Calculated properties

| formula | symmetry | case | method | remark | volume [Å³ per atom] | experiment |
|---|---|---|---|---|---|---|
| cubic GeS | Fm-3m, #225 | pressurized to 15 GPa | SCAN | - | 16.7 | GeS (Pnma) at ambient pressure: volume = 20.48 Å³/atom (diffraction) |
| hcp Pt | - | - | GFN1-xTB (tight binding) | doubtful: it relaxed to a cell whose proportions differ from the given one's by over 8% | 17.6 | Pt (Fm-3m): volume = 15.09 Å³/atom (diffraction) |
| Co3GePdSi3 | R3, #146 | under uniaxial strain of -2.4% in the [0001] direction | DFT-PBE | - | 12.0 | - |
| α-N4Si3 | - | under uniaxial strain of -2.4% in the [0001] direction | GFN1-xTB (tight binding) | - | 11.3 | unstrained N4Si3 (P31c): volume = 10.49 Å³/atom (diffraction) |
| C3Si6Sn | Cm, #8 | pressurized to 9 GPa | GFN1-xTB (tight binding) | - | 13.5 | - |
| In4S3Se | P-3m1, #164 | (0001)-plane biaxial strain: +2% | PET-OMAD-S+D3(BJ) (machine-learned potential) | - | 26.0 | - |
| B2 AlPd | Pm-3m, #221 | - | revPBE | - | 14.8 | - |
| Hf4SSe7 | P3m1, #156 | (0001)-plane biaxial strain: +2% | optB88-vdW | - | 26.0 | - |
| MoSi2-type Hf2Cu | I4/mmm | - | DFT (r2SCAN) | - | 18.5 | volume = 18.64 Å³/atom (diffraction) |
| CoPtRuSi6 | P3m1, #156 | - | PET-OMat-S (machine-learned potential) | - | 14.8 | - |
| Fe2OTi4 | C2/m, #12 | - | PET-OMAD-S (machine-learned potential) | - | 12.7 | Fe2OTi4 (Fd-3m): volume = 12.82 Å³/atom (diffraction) |
| GeSi | I-4m2, #119 | - | DFT-PBEsol | - | 17.3 | - |
| SnSiGe2 | P-4m2 | - | DFT-PBE | - | 25.9 | - |
| ZrMoTe4 | P-6m2 | - | rVV10 | - | 29.1 | - |
| SnC7 | Pmm2 | - | MACE-MPA-0 (machine-learned potential) | - | 7.6 | - |
| BaHfMgO6Ti | F-43m, #216 | - | DFT-PBEsol | - | 12.9 | - |
| AlBN2 | P-6m2 | - | MACE-MPA-0+D3(BJ) (machine-learned potential) | - | 11.3 | - |
| BaIP | Cc, #9 | (010)-plane biaxial strain: +2.4% | PET-OMat-S (machine-learned potential) | - | 38.0 | - |
| Ga4P3 | R-3m, #166 | - | rev-vdW-DF2 | - | 17.6 | - |
| SrSi2 | P4132 | -3% biaxial strain in the (111) plane | DFT-PBEsol | - | 21.9 | unstrained SrSi2 (P4132): volume = 23.26 Å³/atom (diffraction) |
| As4In5P | Cm, #8 | - | DFT-PBEsol | - | 27.7 | - |
| Ge6PbSi5 | P-4m2, #115 | - | DFT-PBEsol | - | 22.8 | - |
| AlN3Sc2 | Immm, #71 | (001)-plane biaxial strain: +1% | DFT (r2SCAN) | - | 10.6 | - |
| HfNb2N3 | P2/m | at 10 GPa | PET-OMat-S (machine-learned potential) | - | 10.9 | - |